rhombohedral NiPd (R3̄m) / BLYP / magnetic moment 0.51 μB/atom
hexagonal Sn₆Mn₆Hf (P6/mmm) / DFT-PBE / magnetic moment 0.97 μB/atom
Ta11V2Fe6Co7 (R-3m) / DFT-PBE / magnetic moment 0.36 μB/atom
orthorhombic NiPtCoFe (Pmmm), +2% strain along the [010] axis, no transverse cell relaxation / DFT-PBEsol / magnetic moment 1.39 μB/atom [experiment: unstrained Fe0.25Co0.25Ni0.25Pt0.25 (alloy, Fm-3m): saturation moment per atom 1.456 μB (50 K, isothermal magnetization curve)]